First-principles data

crystal	space group	case	theory	result	lab value
Al(OH)F2	P1	-	HSE06 hybrid DFT	computed band gap 8.13 eV	-
triclinic La<sub>4</sub>NiMn<sub>3</sub>O<sub>12</sub>	P-1, No. 2	-	r2SCAN+rVV10	total magnetic moment per atom 0.65 μB per atom	-
orthorhombic Ti<sub>2</sub>TcSi<sub>6</sub>	C222, No. 21	-	r2SCAN meta-GGA	heat of formation -0.51 eV per atom	-
Lu(OH)2Cl	Pnma	-	r2SCAN+D4	atomic volume 11.3 A^3/atom	volume 11.40 Å³/atom (140 K, diffraction)
Y2O2Te	I4/mmm	-	HSE06 hybrid DFT	computed band gap 1.67 eV	-
rhombohedral dibismuth triselenide	R-3m, No. 166	-	DFT (PBE)	total magnetic moment per atom 0.00 μB per atom	-
hexagonal Ta<sub>2</sub>Os<sub>3</sub>Ir<sub>3</sub>	P6<sub>3</sub>/mmc, No. 194	-	r2SCAN meta-GGA	heat of formation -0.44 eV per atom	-
hexagonal Li<sub>6</sub>Ir<sub>2</sub>Sn	P6/mmm, No. 191	-	r2SCAN meta-GGA	atomic volume 14.3 A^3/atom	-
monoclinic Sc<sub>2</sub>V<sub>3</sub>Si<sub>4</sub>	P2<sub>1</sub>/c, No. 14	-	DFT (PBE)	atomic volume 15.0 A^3/atom	-
NaBeAs	I41md	no spin	r2SCAN meta-GGA	atomic volume 17.8 A^3/atom	NaBeAs (P63/mmc): volume 18.85 Å³/atom (diffraction)
anticotunnite dilithium oxide	-	-	r2SCAN meta-GGA	r2SCAN electronic dielectric constant 2.87	Li2O (Fm-3m): electronic permittivity 2.68 (infrared reflectivity)
orthorhombic Y<sub>2</sub>O<sub>2</sub>BrCl	Pmma, No. 51	-	DFT (PBE)	computed band gap 4.81 eV	-
triclinic Lu<sub>4</sub>Hf<sub>3</sub>O<sub>12</sub>	P-1, No. 2	-	a fit to the RPA's screening (on r2SCAN's bands)	screening wavenumber 1.46 Å⁻¹	-
tetragonal CsCoF<sub>4</sub>	P4/nmm, No. 129	-	r2SCAN+U fit to orders, Monte Carlo	Néel temperature T<sub>N</sub> from a fit to the energies of magnetic orderings 205 K	-
rhombohedral Rb<sub>4</sub>ZnSb<sub>2</sub>	R-3m, No. 166	-	DFT (PBE)	total magnetic moment per atom 0.00 μB per atom	-
monoclinic silicon monoarsenide	P2/m, No. 10	-	r2SCAN meta-GGA	atomic volume 28.2 A^3/atom	-
rhombohedral Cr<sub>2</sub>V<sub>3</sub>Se<sub>6</sub>	R-3, No. 148	-	r2SCAN meta-GGA	maximum local magnetic moment 3.04 Bohr magnetons; magnetisation μ<sub>0M</sub> 0.49 T; lowest energy among non-FM spin configurations, referenced to FM -84 meV per magnetic atom	-
Li2Mo3Te7I6	P3	-	r2SCAN+D4	computed smallest direct band-gap energy E<sub>g</sub>,dir 1.05 eV	-
hexagonal La<sub>2</sub>AuZn<sub>2</sub>Si	P-6m2, No. 187	-	r2SCAN meta-GGA	atomic volume 23.5 A^3/atom	-
B2 TmIn	-	-	DFT (PBE)	heat of formation -0.43 eV per atom	-
cubic NaIrSe<sub>2</sub>	Fd-3m, No. 227	-	r2SCAN meta-GGA	mass density 7.73 g/cc; formation energy with respect to competing phases 38 meV per atom; atomization energy per atom 4.03 eV per atom	-
orthorhombic PaOBrF<sub>2</sub>	Pnma, No. 62	-	r2SCAN+rVV10	atomic volume 17.1 A^3/atom	-
monoclinic Ca<sub>4</sub>Sb<sub>2</sub>O	P2<sub>1</sub>/m, No. 11	-	r2SCAN+rVV10	atomic volume 27.9 A^3/atom	Ca4Sb2O (I4/mmm): volume 25.53 Å³/atom (diffraction)
Ca2TiSnO6	P21/c	-	r2SCANh	atomic volume 11.7 A^3/atom	-